Calculated properties

Within PBEsol+U, Sr₂LaRhO₆ (space group No. 14) (remark: without LO-TO splitting) is found to have a maximum zone-center phonon frequency (no LO-TO splitting) of 678 cm⁻¹.
Sn5(PO4)6 (space group R-3) was studied in r2SCAN (remark: has imaginary modes; without LO-TO splitting), where its maximum zone-center phonon frequency (no LO-TO splitting) equals 1214 cm⁻¹.
Ba₂MnInS₅ (space group No. 36) was studied in r2SCAN+rVV10 (remark: has imaginary modes; without LO-TO splitting), where its maximum zone-center phonon frequency (no LO-TO splitting) equals 360 cm⁻¹.
CsYMo₂O₈ (space group No. 13) was studied in r2SCAN (remark: without LO-TO splitting), where its maximum zone-center phonon frequency (no LO-TO splitting) equals 970 cm⁻¹.
Ba₂H₃Br (space group No. 164) was studied in r2SCAN (remark: without LO-TO splitting), where its maximum zone-center phonon frequency (no LO-TO splitting) equals 900 cm⁻¹.
W₄Ni₂C (space group No. 227) was studied in r2SCAN (remark: without LO-TO splitting), where its maximum zone-center phonon frequency (no LO-TO splitting) equals 704 cm⁻¹.
Within r2SCAN+U, Ba₂TaVO₆ (space group No. 139) (remark: without LO-TO splitting) is found to have a maximum zone-center phonon frequency (no LO-TO splitting) of 791 cm⁻¹.
Within PBEsol+U, La₅V₂O₁₂ (space group No. 5) (remark: without LO-TO splitting) is found to have a maximum zone-center phonon frequency (no LO-TO splitting) of 738 cm⁻¹.
Within r2SCAN, Mg₃CdS₄ (space group No. 215) (remark: without LO-TO splitting) is found to have a maximum zone-center phonon frequency (no LO-TO splitting) of 340 cm⁻¹.
Ca₄SnS₅ (space group No. 139) was studied in r2SCAN (remark: has imaginary modes; without LO-TO splitting), where its maximum zone-center phonon frequency (no LO-TO splitting) equals 296 cm⁻¹.
Within r2SCAN, Cs3Bi(PO4)2 (space group P-3m1) (remark: has imaginary modes; without LO-TO splitting) is found to have a maximum zone-center phonon frequency (no LO-TO splitting) of 1101 cm⁻¹.
Within r2SCAN+rVV10, Sb3O2F5 (space group P2/c) (remark: has imaginary modes; without LO-TO splitting) is found to have a maximum zone-center phonon frequency (no LO-TO splitting) of 732 cm⁻¹.
9R-barium manganite was studied in r2SCAN+U (remark: without LO-TO splitting), where its maximum zone-center phonon frequency (no LO-TO splitting) equals 704 cm⁻¹. Experiment gives BaMnO3 (P63/mmc) a highest zone-centre phonon of 660 cm⁻¹ (300 K, Raman scattering).
Within r2SCAN, EuZnAsF (space group No. 129) (remark: without LO-TO splitting) is found to have a maximum zone-center phonon frequency (no LO-TO splitting) of 289 cm⁻¹.
Within r2SCAN+U, MnVO₄ (space group No. 74) (remark: without LO-TO splitting) is found to have a maximum zone-center phonon frequency (no LO-TO splitting) of 885 cm⁻¹.
Cu2ZnF8 (space group P21/c) was studied in r2SCAN (remark: without LO-TO splitting), where its maximum zone-center phonon frequency (no LO-TO splitting) equals 698 cm⁻¹.
Within r2SCAN+rVV10, Pb₃SnTe₄ (space group No. 123) (remark: has imaginary modes; without LO-TO splitting) is found to have a maximum zone-center phonon frequency (no LO-TO splitting) of 110 cm⁻¹. In the lab, Sn0.25Pb0.75Te (alloy, Fm-3m) shows a highest zone-centre phonon of 35.7 cm⁻¹ (film, 300 K, infrared reflectivity).
chalcopyrite magnesium silicon nitride was studied in r2SCAN (remark: without LO-TO splitting), where its maximum zone-center phonon frequency (no LO-TO splitting) equals 887 cm⁻¹. In experiments on MgSiN2 (wurtzite-derived orthorhombic, Pna21), the highest zone-centre phonon is 1026 cm⁻¹ (powder, Raman).
Within r2SCAN, barium nonahydridorhenate (space group No. 63) (remark: without LO-TO splitting) is found to have a maximum zone-center phonon frequency (no LO-TO splitting) of 2136 cm⁻¹. Experimentally, BaReH9 (P63/mmc) has a highest zone-centre phonon of 1991 cm⁻¹ (powder, Raman spectroscopy).
ScMnGe (space group No. 189) was studied in r2SCAN (remark: without LO-TO splitting), where its maximum zone-center phonon frequency (no LO-TO splitting) equals 261 cm⁻¹.
Within r2SCAN, TiGe2 (space group P6222) (remark: without LO-TO splitting) is found to have a maximum zone-center phonon frequency (no LO-TO splitting) of 277 cm⁻¹.
Within r2SCAN+U, Y2Co(SO4)2(TeO3)2 (space group P-1) (remark: without LO-TO splitting) is found to have a maximum zone-center phonon frequency (no LO-TO splitting) of 1161 cm⁻¹.
Within r2SCAN+U, alpha-manganese orthogermanate (remark: without LO-TO splitting) is found to have a maximum zone-center phonon frequency (no LO-TO splitting) of 763 cm⁻¹.
CaLaMo₂O₈ (space group No. 82) was studied in r2SCAN+U (remark: without LO-TO splitting), where its maximum zone-center phonon frequency (no LO-TO splitting) equals 888 cm⁻¹.